CuAuI2 (P3m1, No. 156); PBEsol0; theoretical smallest direct gap 1.600 eV
AlInMgO4 (R3m, No. 160), +1.2% uniaxial strain parallel to [0001]; PBEsol; theoretical smallest direct gap 2.751 eV
SnPbO2, 2D sheet, uniaxially strained by -1.5% along a shortest lattice vector; HSE06; theoretical smallest direct gap 3.427 eV
calcite-type AlBO3 (R-3c); HSEsol; theoretical smallest direct gap 7.932 eV
YGe2TaO6 (Fm-3m, No. 225); MS2; theoretical smallest direct gap 1.401 eV
LiSbTe2 (R-3m); PBE; theoretical smallest direct gap 0.778 eV
Mg2ZrTiO6 (I4/m); PBE+U; theoretical smallest direct gap 2.518 eV
CuSbBr4, sheet; PW91; theoretical smallest direct gap 0.610 eV
ZnCdSe2 (P3m1, No. 156), in the unit cell of CdZnS2; HSE06@PBE; theoretical smallest direct gap 1.914 eV; vs expt.: unstrained ZnCdSe2 (alloy, F-43m): band gap 2.1 eV (experimental value quoted from Adachi's 2009 compilation)
MoSn2 (P6222), -1.6% biaxial strain in the (0001) plane; PBE; theoretical smallest direct gap 0.406 eV
ZnCdS2 (P3m1, No. 156), -2.4% uniaxial strain parallel to [0001]; HSE06@PBE; theoretical smallest direct gap 2.545 eV
platinum(II) sulfide (PtS) (P4_2/mmc, No. 131), under biaxial strain of +1.5% in the (001) plane; PBEsol (remark: doubtful); theoretical smallest direct gap 0.550 eV; vs expt.: unstrained PtS (P42/mmc): band gap 0.64 eV (thermal gap)